Calculated properties

intermetallic BaSr2Hg4 (Immm, orthorhombic) | r2SCAN | unit cell dimension a 4.313 Å | cell length b 5.033 Å | c-axis length 21.31 Å | density 8.003 g cm⁻³ | avg. NN distance r_NN 3.172 Å
tin molybdenum sulfide SnMoS4 (Pmma, orthorhombic), biaxially strained by +0.8% in the (010) plane | rev-vdW-DF2 | unit cell dimension a 10.83 Å | cell length b 3.387 Å | c-axis length 6.619 Å | density 4.690 g cm⁻³ | avg. NN distance r_NN 2.449 Å | shortest S–neighbor distance in the first coordination shell 2.366 Å
C16H4Cl4N4 (P-1, triclinic), under 0.5 GPa | HSE06+D3 | unit cell dimension a 5.768 Å | cell length b 6.142 Å | c-axis length 10.39 Å | density 1.856 g cm⁻³ | avg. NN distance r_NN 1.313 Å | shortest Cl–neighbor distance in the first coordination shell 1.703 Å
intermetallic PtFe6Ni7 (P4/mmm, tetragonal), under 1.5 GPa | r2SCAN | unit cell dimension a 2.544 Å | c-axis length 24.73 Å | density 9.764 g cm⁻³ | avg. NN distance r_NN 2.503 Å
TiZrCN (R3m, rhombohedral), under uniaxial strain of -0.8% in the [1-100] direction | r2SCAN | unit cell dimension a 3.152 Å | c-axis length 15.53 Å | density 6.128 g cm⁻³ | avg. NN distance r_NN 2.203 Å | shortest C–neighbor distance in the first coordination shell 2.169 Å | maximum distance from C to its first-shell neighbors 2.285 Å
intermetallic V5Mn4Cu (P4/mmm, tetragonal) | r2SCAN | unit cell dimension a 2.869 Å | c-axis length 14.39 Å | density 7.541 g cm⁻³ | avg. NN distance r_NN 2.470 Å | shortest Cu–neighbor distance in the first coordination shell 2.550 Å | maximum distance from Cu to its first-shell neighbors 2.905 Å
C20H16Br2 (P-1, triclinic), under 6 GPa | HSE06+D3 | unit cell dimension a 3.772 Å | cell length b 7.082 Å | c-axis length 12.00 Å | density 2.204 g cm⁻³ | avg. NN distance r_NN 1.174 Å | shortest H–neighbor distance in the first coordination shell 1.076 Å
C17H10N5O8S4 (P-1, triclinic) | rVV10 | unit cell dimension a 9.313 Å | cell length b 10.95 Å | c-axis length 11.77 Å | density 1.764 g cm⁻³ | avg. NN distance r_NN 1.240 Å [measured: a = 9.543, b = 11.055, c = 11.867 Å (200.2 K, X-ray diffraction, on the paper's own axes)]
ScPb2TaO6 (I4/m) | PBEsol | unit cell dimension a 5.680 Å | c-axis length 8.172 Å | density 9.277 g cm⁻³ | avg. NN distance r_NN 2.127 Å
Ga2Al2NP3 (P3m1, trigonal), under uniaxial strain of +1.5% in the [0001] direction | HSE06 | unit cell dimension a 3.661 Å | c-axis length 12.31 Å | density 3.488 g cm⁻³ | avg. NN distance r_NN 2.200 Å | shortest P–neighbor distance in the first coordination shell 2.298 Å | maximum distance from P to its first-shell neighbors 2.390 Å
C10H8N2O2S (P-1, triclinic) | rVV10 | unit cell dimension a 4.545 Å | c-axis length 15.33 Å | density 1.558 g cm⁻³ | avg. NN distance r_NN 1.197 Å [measured: a = 4.564, b = 7.049, c = 15.476 Å (single crystal, single-crystal X-ray diffraction, on the paper's own axes)]
hafnium zirconium titanium telluride HfZrTiTe6 (Cm, monoclinic), under uniaxial strain of -1% in the [010] direction | r2SCAN+D3(BJ) | unit cell dimension a 15.09 Å | cell length b 3.868 Å | c-axis length 9.520 Å | density 6.800 g cm⁻³ | avg. NN distance r_NN 2.826 Å | shortest Zr–neighbor distance in the first coordination shell 2.870 Å
zinc vanadium oxide ZnV2O4 (I41/amd, tetragonal), under 4 GPa | PBEsol | unit cell dimension a 5.812 Å | c-axis length 8.334 Å | density 5.456 g cm⁻³ | avg. NN distance r_NN 1.938 Å | shortest O–neighbor distance in the first coordination shell 1.919 Å | maximum distance from O to its first-shell neighbors 2.007 Å [measured: ZnV2O4 (I41/amd) at ambient pressure: a = 5.953, c = 8.374 Å (1.8 K, neutron powder diffraction); ZnV2O4 (spinel, Fd-3m) at ambient pressure: density = 5.17 g/cm³ (X-ray density)]
Ta2B (I4/mcm) | r2SCAN | unit cell dimension a 5.784 Å | c-axis length 4.869 Å | density 15.20 g cm⁻³ | avg. NN distance r_NN 2.462 Å [measured: a = 5.78 Å (tetragonal), density = 15.2 g/cm³ (tetragonal)]
brookite TiO2 | r2SCAN | unit cell dimension a 5.150 Å | cell length b 9.195 Å | c-axis length 5.459 Å | density 4.104 g cm⁻³ | avg. NN distance r_NN 1.889 Å | shortest Ti–neighbor distance in the first coordination shell 1.871 Å [measured: a = 9.19 Å (oP24, on the paper's own axes), density = 4.1 g/cm³ (brookite, mineral specific gravity)]
In2Al6AsPSb6 (Cm, monoclinic), biaxially strained by -4.5% in the (001) plane | HSE06 | unit cell dimension a 14.29 Å | cell length b 8.238 Å | c-axis length 8.692 Å | density 4.763 g cm⁻³ | avg. NN distance r_NN 2.516 Å | shortest Al–neighbor distance in the first coordination shell 2.386 Å
NaFe2Sb2 (I4/mmm) | PBEsol | unit cell dimension a 3.469 Å | c-axis length 17.04 Å | density 6.127 g cm⁻³ | avg. NN distance r_NN 2.697 Å | shortest Fe–neighbor distance in the first coordination shell 2.453 Å | maximum distance from Fe to its first-shell neighbors 2.601 Å
vanadium gallium carbide V2GaC (P63/mmc, hexagonal), biaxially strained by -1% in the (0001) plane | r2SCAN | unit cell dimension a 2.888 Å | c-axis length 12.88 Å | density 6.551 g cm⁻³ | avg. NN distance r_NN 2.175 Å | shortest Ga–neighbor distance in the first coordination shell 2.690 Å | maximum distance from Ga to its first-shell neighbors 2.888 Å [measured: unstrained V2GaC (MAX phase, P63/mmc): a = 2.93, c = 12.84 Å; unstrained V2GaC (P63/mmc): density = 6.39 g/cm³ (theoretical density from lattice parameters)]
intermetallic Rh7Sn (Fm-3m, cubic) | PBEsol | unit cell dimension a 7.682 Å | density 12.29 g cm⁻³ | avg. NN distance r_NN 2.716 Å
GaAlSb2 (P-4m2), P-4m2 order with 67% unlike pairs | HSE06 | unit cell dimension a 4.352 Å | c-axis length 18.46 Å | density 4.847 g cm⁻³ | avg. NN distance r_NN 2.664 Å
iron zinc lead oxide FeZnPb2O6 (R3, rhombohedral), under uniaxial strain of +3% in the [0001] direction | r2SCAN | unit cell dimension a 5.425 Å | c-axis length 14.92 Å | density 8.274 g cm⁻³ | avg. NN distance r_NN 1.977 Å | shortest O–neighbor distance in the first coordination shell 1.869 Å | maximum distance from O to its first-shell neighbors 2.477 Å
InGaP2 (P3m1) | r2SCAN | unit cell dimension a 4.000 Å | c-axis length 19.87 Å | density 4.460 g cm⁻³ | avg. NN distance r_NN 2.422 Å | shortest Ga–neighbor distance in the first coordination shell 2.361 Å | maximum distance from Ga to its first-shell neighbors 2.427 Å
molybdenum oxide MoO2 (Pa-3, cubic) | r2SCAN | unit cell dimension a 5.006 Å | density 6.776 g cm⁻³ | avg. NN distance r_NN 2.046 Å | shortest Mo nearest-neighbor distance 2.046 Å [measured: MoO2 (P21/c): density = 6.47 g/cm³ (given as specific gravity)]
Rb2MoOCl5 (I4mm, tetragonal), biaxially strained by -1% in the (110) plane | r2SCAN | unit cell dimension a 7.085 Å | c-axis length 9.688 Å | density 3.143 g cm⁻³ | avg. NN distance r_NN 2.495 Å | shortest Rb–neighbor distance in the first coordination shell 3.463 Å | maximum distance from Rb to its first-shell neighbors 3.583 Å
Ge6Si5C3 (Cm, monoclinic) | r2SCAN | unit cell dimension a 25.69 Å | cell length b 3.586 Å | c-axis length 5.155 Å | density 4.363 g cm⁻³ | avg. NN distance r_NN 2.070 Å | conventional-cell β 101.2 deg
Mg2CdGeS4 (Cm), +1% biaxial strain in the (001) plane | r2SCAN+rVV10 | unit cell dimension a 5.369 Å | cell length b 5.357 Å | c-axis length 10.62 Å | density 3.933 g cm⁻³ | avg. NN distance r_NN 2.528 Å | shortest Ge–neighbor distance in the first coordination shell 2.459 Å
PbC2O4 (C2/c, monoclinic), biaxially strained by +1.6% in the (010) plane | r2SCAN+rVV10 | unit cell dimension a 10.63 Å | cell length b 5.216 Å | c-axis length 7.828 Å | density 5.369 g cm⁻³ | avg. NN distance r_NN 1.427 Å | shortest O–neighbor distance in the first coordination shell 1.254 Å
intermetallic VMnCoNi (Pmmm, orthorhombic) | PBEsol (remark: doubtful) | unit cell dimension a 3.449 Å | cell length b 3.535 Å | c-axis length 3.555 Å | density 8.562 g cm⁻³ | avg. NN distance r_NN 2.470 Å
mercury gallium selenide HgGaSe2 (I4/mcm, tetragonal), under 6 GPa | r2SCAN | unit cell dimension a 7.482 Å | density 8.240 g cm⁻³ | avg. NN distance r_NN 2.577 Å | maximum distance from Hg to its first-shell neighbors 3.163 Å | dilatation ΔV/V -12.86 %
cesium copper vanadium oxide Cs2CuVO4 (Cmc21, orthorhombic) | PBE+U | unit cell dimension a 6.225 Å | cell length b 13.04 Å | c-axis length 8.329 Å
CdH12TeO9 (R3, rhombohedral) | HSE06 | unit cell dimension a 9.269 Å | c-axis length 9.095 Å | density 2.916 g cm⁻³ | avg. NN distance r_NN 1.166 Å | shortest Cd–neighbor distance in the first coordination shell 2.287 Å | maximum distance from Cd to its first-shell neighbors 2.336 Å
Bi (Pnma, orthorhombic), under 4 GPa | PBEsol | unit cell dimension a 6.104 Å | cell length b 4.482 Å | c-axis length 4.447 Å | density 11.41 g cm⁻³ | avg. NN distance r_NN 3.193 Å | shortest Bi–neighbor distance in the first coordination shell 3.193 Å [measured: Bi (phase not stated) at ambient pressure: density = 9.8 g/cm³ (solid phase)]